Computed values

When the (101) surface of La3Cu4P4O2 [I4/mmm] (11.8 Å film) is calculated with r2SCAN, the surface energy is 1.06 J/m2.
When LuHOSe [#11] is calculated with MACE-MPA-0 (machine-learned potential), the formation energy is -2.07 eV/atom.
We ran BEEF-vdW on Zn substituting for Ni in CaNi4Ga8 [C2/m] (1 in 8) and found that its density of states within about 0.4 eV of the Fermi level is 0.347 states/eV per atom.
We ran HSE06 on Ta₉Re₂Si₁₆ (tantalum rhenium silicide) [#5] (middle pair) (remark: doubtful: it includes the strain energy of another functional's geometry) and found that its interaction energy of the pair (negative for attraction) is -1.121 eV.
When a (110)-oriented slab of LaSb (lanthanum antimonide) (about 15 Å thick, with Lu for the outermost La) is calculated with HSE06, the work function is 4.03 eV.
We ran r2SCAN on ZrTi₃Ge₂ (zirconium titanium germanide) [#42] and found that its calculated band gap is 0.00 eV.
We ran MACE-MPA-0 (machine-learned potential) on AgGa₂AsSe₂ [#119] and found that its shear modulus (Hill average) is 17.67 GPa, its Young's modulus (Hill average) is 47.55 GPa, its elastic constant C11 is 81.86 GPa, its elastic constant C12 is 23.62 GPa, its elastic constant C13 is 44.14 GPa and its elastic constant C33 is 77.78 GPa.
When a neutral germanium vacancy defect (Vac_{Ge}) (site 3 of 3) in Ge₃Si₂ [#15] (50-atom cell) is calculated with r2SCAN, the mean outward shift of the defect site's first shell of neighbours is -0.253 Å and the largest shift of a host atom is 0.345 Å.
We ran r2SCAN on a 2D slab of Pb₈S₄TeSe₃ and found that its calculated band gap is 1.74 eV.
We ran r2SCAN on a neutral palladium vacancy defect (Vac_{Pd}) (site 4 of 5) in Rh-Pd-Ag compound RhPd₁₂Ag₃ [#123] (32-atom cell) and found that its largest spin moment on one atom is 1.402 μB.
When a platinum-for-palladium substitution (Pt_{Pd}) in MoSi2-type Ti₂Pd [#139] (20% Pt) is calculated with PBEsol+SOC, the density of states within about 0.4 eV of the Fermi level is 0.776 states/eV per atom.
We ran HSE06 on the Ni-Cu compound NiCu₂ [#164] and found that its density of states within about 0.2 eV of the Fermi level is 0.403 states/eV per atom and its mean Fermi velocity is 7.027 10⁵ m/s.
We ran r2SCAN on a vanadium-for-cobalt substitution in Co₃Si (cobalt silicide) [#194] (1 in 18) and found that its density of states within about 0.4 eV of the Fermi level is 0.995 states/eV per atom.
When the Ti-Al compound Ti₅Al₃ [#69] is calculated with EAM (force field), the shear modulus (Hill average) is 22.42 GPa, the Young's modulus (Hill average) is 61.59 GPa, the Poisson's ratio (Hill average) is 0.373, the longitudinal speed of sound in a polycrystal is 5.417 km/s, the transverse speed of sound in a polycrystal is 2.436 km/s and the elastic Debye temperature is 314.5 K.
When a neutral aluminum vacancy defect (Vac_{Al}) in Hf₃CrAl₃Ge₂ (hafnium chromium aluminum germanide) [#157] (27-atom cell) is calculated with PBEsol+DMFT, the largest lasting moment of a d shell in the paramagnet is 1.346 μB and the largest instantaneous moment of a d shell is 2.390 μB.
When PtGaGe (platinum gallium germanide) [#216] is calculated with MACE-MPA-0 (machine-learned potential), the formation energy is -0.48 eV/atom.
When MnCoSb [Fm-3m] is calculated with r2SCAN, the lattice constant a is 11.67 Å. Experiment gives MnCoSb (Fm-3m) a = 11.73 Å (cubic Co2MnSb/MnSb superstructure with doubled cell, powder, X-ray diffraction).
We ran r2SCAN on the Ta-Nb compound Ta₃Nb₅ [#123] and found that its lattice constant a is 3.302 Å and its lattice constant c is 13.22 Å.
When a neutral platinum vacancy defect (Vac_{Pt}) (next to 5 Pt, 4 Sc and 3 Si) in Sc₃Pt₇Si₄ (scandium platinum silicide) [#2] (28-atom cell) is calculated with r²SCAN+D3(BJ)-ATM, the density of states within about 0.4 eV of the Fermi level is 0.432 states/eV per atom.
We ran MS-PBEl on a neutral niobium-on-iridium antisite (Nb_{Ir}) in Ti-Nb-Ir compound Ti₃Nb₃Ir₂ [#155] (32-atom cell, from the pure elements) (remark: doubtful: it includes the strain energy of another functional's geometry) and found that its formation energy is 2.82 eV.
We ran r²SCAN+D3(BJ) on HfZr₂TiS₈ (hafnium zirconium titanium sulfide) [#8] and found that its calculated widest gap near the Fermi level is 0.726 eV and its calculated gap between filled and empty levels is 0.726 eV.
When the (101) surface plane of Nb-Rh compound NbRh [#123] (6.8 Å film) is calculated with r2SCAN, the work function is 4.60 eV.
We ran PBEsol on Ca₂Ni₃AlSi₄ (calcium nickel aluminum silicide) [#115] and found that its density of states within about 0.4 eV of the Fermi level is 0.405 states/eV per atom.
We ran HSE06+D3 on La2SnI2 [P-3m1] and found that its lattice constant a is 4.625 Å, its lattice constant c is 11.07 Å, its density is 5.267 g/cm³, its mean distance to the nearest neighbour is 3.253 Å and its mean spacing of the layers is 11.07 Å.
We ran HSE06 on Zr₅C₄N [#71] and found that its density of states within about 0.2 eV of the Fermi level is 0.130 states/eV per atom.
When a (0001)-oriented slab of Li (about 15 Å thick) is calculated with PBEsol, the density of states within about 0.2 eV of the Fermi level is 0.523 states/eV per atom.
We ran HSE12s on a tantalum-for-tungsten substitution (Ta_{W}) in Nb₅WC₃ (niobium tungsten carbide) [#156] (1 in 4) and found that its density of states within about 0.4 eV of the Fermi level is 0.298 states/eV per atom.
We ran HSE12s on a neutral hydrogen interstitial (Hᵢ) in V-Cr compound V₁₃Cr₃ [#38] (32-atom cell) and found that its density of states within about 0.4 eV of the Fermi level is 1.017 states/eV per atom.
We ran PET-MAD-S 1.6+D3(BJ) (machine-learned potential) on a 2D slab of RhSbS₃ [#11] (3 layers) and found that its cleavage energy is 0.40 J/m2.
We ran MACE-MPA-0 (machine-learned potential) on a silver-for-platinum substitution (Ag_{Pt}) in Fe-Co-Pt-Ni compound Fe₂Co₂PtNi₇ [#123] (1 in 4) and found that its substitution energy is 1.01 eV.
When Sn₆S₂SeTe₃(010) surface [#12] (12.9 Å film) is calculated with PBEsol, the surface energy is 0.32 J/m2.
We ran PBEsol+SOC on the Nb-Mn-Ru-Ir compound NbMnRuIr [#216] and found that its net magnetic moment is 1.18 μB/atom.